[DFT-r2SCAN] dimagnesium silicate (Mg₂SiO₄) (No. 227), point defect Re_Mg, 1 in 8: total spin magnetic moment of the cell = 1 μ_B
[DFT-r2SCAN] Ag2 F5 (No. 15) (remark: doubtful: it relaxed to a cell whose proportions differ from the given one's by over 8%): volume = 14.4 Å^3/atom; vs measured: Ag2 F5 (P-1): volume = 13.96 Å³/atom (diffraction)